First-principles data

r²SCAN predicts that Hf3Ru2Ni in P4/mmm (on the lattice of Hf3Ru2Ir) has an average DOS within approximately ±0.2 eV of the Fermi level of 0.675 states/eV per atom, a ħω_p (directional average) of 4.303 eV, a free-carrier plasma energy in the ab plane of 4.081 eV, a bare c-axis plasma frequency ωp,c of 4.715 eV, a ρ0λ averaged over transport directions of 11.68 10⁻¹⁶ Ω m² and an in-plane ρ0 × λ (⊥ c) of 13.65 10⁻¹⁶ Ω m².
HSE predicts that IrSnSe in P21/c has a calculated band gap of 0.99 eV.
PET-OMat-S (machine-learned potential) predicts that Nb4ZnAlN2 in P-6m2 (remark: doubtful: it relaxed to a cell whose proportions differ from the given one's by over 8%) has a B0 of 159 GPa.
GGA-PBEsol gives IrCuMg4 in P4/mmm a bulk resistivity at room temperature of 6.4 μΩ-cm.
r²SCAN predicts that tetragonal SiS2 in I-42d has a unit-cell edge length a of 5.543 Å, a unit-cell parameter c of 8.697 Å, a D_calc of 2.292 g/cm^3, an average nearest-neighbor distance of 2.136 Å and a mean S–neighbor distance (2 nearest neighbors) of 2.136 Å. Experiment gives SiS2 (I-42d) a = 5.42, c = 8.718 Å (diffraction). Experiment gives SiS2 (orthorhombic, Ibam) a density of 2.02 g/cm³.
TASK predicts that YSc2InN4 in I4/mmm (-1% uniaxial strain along [110]) has a calculated minimum vertical band gap of 1.479 eV.
rVV10 predicts that NbSi2 in Cmcm has a cell volume per atom of 15.5 A^3/atom. When NbSi2 (P6222) is measured, the volume is 14.60 Å³/atom (diffraction).
GGA-PBEsol predicts that Mg2ZnO3 in P4_2/mmc has a calculated band gap of 2.05 eV.
r²SCAN gives MgCdZnS3 in Imm2 an ε∞ (isotropic average) of 4.823 and a mean long-wavelength refractive index of 2.196.
GGA-PBEsol predicts that Sc6Sn2SiTe3 in C2/m (at 1 GPa) has a cell volume per atom of 23.5 A^3/atom.
r²SCAN predicts that Mg2ScWO6 in C2/m has a mean Mg–neighbor distance (5 nearest neighbors) of 2.117 Å.
optB86b-vdW predicts that CdHgZn2Se4 in P3m1 has a cell volume per atom of 26.2 A^3/atom.